Computed values

ZrWN2 in P-6 | MACE-MPA-0 (machine-learned potential) | bulk modulus 249 GPa
ordered Cd0.2Zn0.8S0.2Se0.8(100) slab in Imm2, thickness t = 6.0 Å | GGA-PBEsol | theoretical electronic band gap 1.89 eV
VWGe2Si2 in Amm2, neutral Ge-on-vanadium antisite, 36-atom simulation cell | r²SCAN | average DOS within approximately ±0.4 eV of the Fermi level 0.288 states/eV per atom
RbNa2BO3 in Pmmn, H substituting for O (5-fold site), 16.7% H | optB88-vdW (remark: doubtful) | total magnetic moment per cell 0.100 μ_B | largest on-site spin moment 0.022 μ_B
zirconium pentatelluride in Cmcm, two-dimensional crystal, 1L | r²SCAN+D3(BJ) | average nearest-neighbor distance 2.888 angstrom | vertical height h between the lowest and highest atoms 5.409 angstrom | a 4.035 angstrom | unit-cell edge length b 13.70 angstrom
ordered Mg0.5Cd0.5S0.5Te0.5(11-20) slab in R3m, thickness t = 6.5 Å | r²SCAN (remark: doubtful: it includes the strain energy of another functional's geometry) | specific surface energy 0.38 J/m2
AgLiCl2 in R-3m, (10-10) surface, 6.4 Å film | r²SCAN | average nearest-neighbor distance 2.380 angstrom | separation of the film's two opposite outermost atomic planes 6.170 angstrom | minimum distance between any two atoms 2.237 angstrom
ordered In0.5Ga0.5N in P3m1, neutral vacant N site (next to 1 Ga and 3 In), 36-atom supercell, elemental reference states | GGA-PBEsol | defect formation enthalpy ΔHf 1.52 eV
ordered Cd0.2Zn0.8S(100) slab in I-4m2, thickness t = 5.9 Å | GGA-PBE | theoretical Eg (direct) 2.001 eV; vs experiment: Cd0.2Zn0.8S (alloy, F-43m): band gap = 3.25 eV (film, 190 nm, optical absorption)
TaSnSe4 in P-3m1, neutral interstitial F atom, 24-atom simulation cell | optB88-vdW | average DOS within approximately ±0.4 eV of the Fermi level 0.296 states/eV per atom
ordered Mg0.25Zn0.75O(11-20) slab in P3m1, thickness t = 8.2 Å | PET-MAD-S 1.6 (machine-learned potential) | specific surface energy 1.26 J/m2
PdNi5(001) slab in P2/m, thickness t = 18.3 Å | vdW-DF-cx | average DOS within approximately ±0.2 eV of the Fermi level 1.722 states/eV per atom | spin polarisation in the vicinity of the Fermi level -80.10 % | largest on-site spin moment 0.741 μ_B
MnS2 in Fd-3m, (001) surface, 4.7 Å film | GGA-PBEsol | WF 5.46 eV
In3Al2PAs4 in Cm | HSE06@PBE | theoretical largest energy gap near the Fermi level 1.182 eV | theoretical highest occupied to lowest unoccupied eigenvalue gap 1.182 eV
zinc blende tin carbide in F-43m, N substituting for C, 1/16 substitution | PBE+D3(BJ) (remark: doubtful) | total magnetic moment per cell 0.008 μ_B | largest on-site spin moment 0.000 μ_B
Au3AsS3 in R3c, Sb substituting for As, 1/4 substitution | GGA-PBE (remark: doubtful: it includes the strain energy of another functional's geometry) | ΔE_sub -0.32 eV